Volume, by material and method

lomonosovite (Na5Ti2Si2O9(PO4)). Calculations give 11.74 Å³/atom with DFT (r2SCAN). In the lab it is 12.01 Å³/atom (diffraction).

SrBiS2F (P4/nmm). Calculations give 22.58 Å³/atom with r2SCAN+D3(BJ), 22.85 Å³/atom with rev-vdW-DF2, 22.53 Å³/atom with PBE+D3(BJ), 23.36 Å³/atom with optB88-vdW and 22.88 Å³/atom with PBE+D3. Experiment gives 22.98 Å³/atom (300 K, diffraction).

C4H9ClN2 (C2/c). Calculations give 9.02 Å³/atom with r2SCAN+rVV10. Measurements give 9.49 Å³/atom (293 K, diffraction).

CeIr2Si (I41/amd). Calculations give 18.49 Å³/atom with DFT-PBE and 18.37 Å³/atom with DFT (r2SCAN). Measurements give 18.33 Å³/atom (293 K, diffraction).